First-principles data

1. Hf2PbBaO6 [Cm]: DFT-PBEsol (remark: doubtful: it relaxed to a cell whose proportions differ from the given one's by over 8%) volume 14 Å³/atom
2. ordered Mg0.5Cd0.5Al2O4 [F-43m]: DFT-PBEsol volume 10 Å³/atom
3. ordered Sn0.5Ge0.5Se [Cmc21]: rev-vdW-DF2 volume 26 Å³/atom
4. FeNaO2 [C2/m], under biaxial strain of +2% in the (001) plane: AM05 volume 11 Å³/atom; vs measured: unstrained FeNaO2 (Pna21): volume = 13.60 Å³/atom (diffraction)
5. Sc2TaVO8 [I-4], -1% biaxial strain in the (001) plane: DFT-PBEsol volume 10 Å³/atom
6. Al3Zr3C5 [P63/mmc], under biaxial strain of -2.4% in the (11-20) plane: PET-OMat-S (machine-learned potential) volume 12 Å³/atom
7. ordered Hf0.25Zr0.25Ti0.5O2 [Imm2], under biaxial strain of +0.8% in the (001) plane: DFT-PBEsol volume 12 Å³/atom
8. HgCu3S4 [Pm], at 4.5 GPa: PET-MAD-S 1.6 (machine-learned potential) volume 18 Å³/atom
9. rutile ZnF2 [P42/mnm], under uniaxial strain of -1.5% in the [001] direction: PET-OMat-S (machine-learned potential) volume 12 Å³/atom; vs measured: unstrained ZnF2 (P42/mnm): volume = 11.56 Å³/atom (diffraction)
10. Hf3S4Se2 [P-3m1], under biaxial strain of +1% in the (0001) plane: PBE+D3(BJ) volume 23 Å³/atom
11. LiBiO3 [R-3c]: DFT (r2SCAN) volume 12 Å³/atom
12. S [Pm-3m]: PBE+D3(BJ) volume 16 Å³/atom; vs measured: S (Fddd): volume = 25.76 Å³/atom (298 K, diffraction)
13. Zn6MoV [P4/mmm]: vdW-DF volume 15 Å³/atom
14. Mn6LuGe6 [P6/mmm]: DFT-PBE volume 14 Å³/atom; vs measured: volume = 14.62 Å³/atom (diffraction)
15. Nb5C2N3 [C2/m]: DFT-PBEsol volume 11 Å³/atom
16. GeSb2Te4 [R3m]: DFT (LDA) volume 30 Å³/atom
17. NbP [I41md], under uniaxial strain of +0.8% in the [110] direction: PET-OMAD-S (machine-learned potential) volume 16 Å³/atom
18. ZrSiC2 [P3m1]: SevenNet-0 (machine-learned potential) volume 13 Å³/atom
19. Al3PAs2 [P3m1], -0.5% biaxial strain in the (0001) plane: GFN1-xTB (tight binding) volume 21 Å³/atom
20. TaPb2BiO6 [Fm-3m]: MACE-MPA-0 (machine-learned potential) volume 16 Å³/atom
21. CrCuSbO4 [Imma]: PBE+U volume 13 Å³/atom
22. TaSiCSn [P3m1], under an applied pressure of 5 GPa: CHGNet 0.3.0 (machine-learned potential) volume 17 Å³/atom
23. ordered Mg0.5Zn0.5O [P3m1], under biaxial strain of +2% in the (0001) plane: WC volume 12 Å³/atom
24. Cd2Zn2O3S [P4/mmm]: DFT-PBE volume 14 Å³/atom